First-principles data

r²SCAN+rVV10 run on rock-salt MgSe (Fm3̄m, cubic) finished: E_form = -1.47 eV atom⁻¹; vs lab value: formation enthalpy -272 kJ/mol (NaCl type (B1), 298 K)
DFT-r2SCAN run on FeTi4S8 (C2/m) finished: E_form = -1.43 eV atom⁻¹
DFT-r2SCAN run on D022 Pt₃V finished: E_form = -0.52 eV atom⁻¹; vs lab value: formation enthalpy -110 kJ/mol (direct synthesis calorimetry at 1473 K)
PBE0 run on Ba₅B₃O₉I (C222₁, orthorhombic) finished: E_form = -2.83 eV atom⁻¹
DFT-PBEsol run on GdZnGaGe2 (P3m1) finished: E_form = -0.43 eV atom⁻¹
revTPSS run on AgMn₂Ti₃ (P4/mmm, tetragonal) finished: E_form = -0.21 eV atom⁻¹
r²SCAN+rVV10 run on Rb₄U₃O₁₆As₂ (P2₁/m, monoclinic) finished: E_form = -2.61 eV atom⁻¹
DFT-r2SCAN run on PdSr (Cmcm, orthorhombic) finished: E_form = -0.61 eV atom⁻¹
DFT-r2SCAN run on Ti3Al (P63/mmc) finished: E_form = -0.30 eV atom⁻¹; vs lab value: formation enthalpy -100.4 kJ/mol, or -0.2602 eV/atom (300 K)
DFT-r2SCAN run on GaSrAsO (P6₃mc, hexagonal) finished: E_form = -1.80 eV atom⁻¹
DFT-r2SCAN run on half-Heusler CaLiAs (F4̄3m, cubic) finished: E_form = -1.15 eV atom⁻¹
DFT-r2SCAN run on Ni₄CaAs₃ (P4/mmm, tetragonal) finished: E_form = -0.52 eV atom⁻¹
r²SCAN+U run on Ni₂Ge₃O₈ (C2/m, monoclinic) finished: E_form = -1.66 eV atom⁻¹
DFT-r2SCAN run on Mg2Tc (P4/nmm) finished: E_form = 0.00 eV atom⁻¹
r²SCAN+U run on double perovskite MoNiBa₂O₆ finished: E_form = -2.49 eV atom⁻¹
r²SCAN+rVV10 run on InBiO₂ (R3̄m, rhombohedral) finished: E_form = -1.41 eV atom⁻¹
DFT-r2SCAN run on MoYF₆ (R3̄, rhombohedral) finished: E_form = -3.48 eV atom⁻¹
DFT-r2SCAN run on InPd₄Si (Pmc2₁, orthorhombic) finished: E_form = -0.60 eV atom⁻¹
r²SCAN+rVV10 run on VTe₃ (Cmcm, orthorhombic) finished: E_form = -0.25 eV atom⁻¹
DFT-r2SCAN run on Al₂Ag₁₀Sr (Fmmm, orthorhombic) finished: E_form = -0.12 eV atom⁻¹
DFT-r2SCAN run on Co2MnSi (P4/mmm) finished: E_form = -0.41 eV atom⁻¹; vs lab value: Co2MnSi (Fm-3m): formation enthalpy -169.6 kJ/mol (powder, 298 K, high-temperature direct synthesis calorimetry)
r²SCAN+rVV10 run on InAuI₄ (P2₁/m, monoclinic) finished: E_form = -0.36 eV atom⁻¹
r²SCAN+rVV10 run on BiCuS2 (Pnma) finished: E_form = -0.37 eV atom⁻¹; vs lab value: formation enthalpy -138.2 kJ/mol (298 K, EMF)
DFT-r2SCAN run on perovskite VCeO₃ (Pnma, orthorhombic) finished: E_form = -3.25 eV atom⁻¹
DFT-r2SCAN run on Ag₃La₅ (P4/mmm, tetragonal) finished: E_form = -0.20 eV atom⁻¹
SCAN run on reidite (ZrSiO₄) (I4₁/a, tetragonal) finished: E_form = -3.39 eV atom⁻¹; vs lab value: ZrSiO4 (zircon, I41/amd): formation enthalpy -2034.2 kJ/mol (298.15 K)
r²SCAN+rVV10 run on CoC4H2O4·3H2O (P-1) finished: E_form = -0.89 eV atom⁻¹
DFT-r2SCAN run on CsSrH3 (Pm-3m) finished: E_form = -0.48 eV atom⁻¹
r²SCAN+U run on orthorhombic Ni₃As₂O₈ finished: E_form = -1.42 eV atom⁻¹; vs lab value: Ni3As2O8 (phase not stated): formation enthalpy -1849.3 kJ/mol, or -1.4744 eV/atom (298.15 K)
DFT-r2SCAN run on RuCr₄V₅ (R3̄m, rhombohedral) finished: E_form = -0.12 eV atom⁻¹
DFT-HSE06 run on MoMn2P12 (C2/c) finished: E_form = -0.24 eV atom⁻¹
DFT-r2SCAN run on In₄GeS₃ (I4/mmm, tetragonal) finished: E_form = -0.44 eV atom⁻¹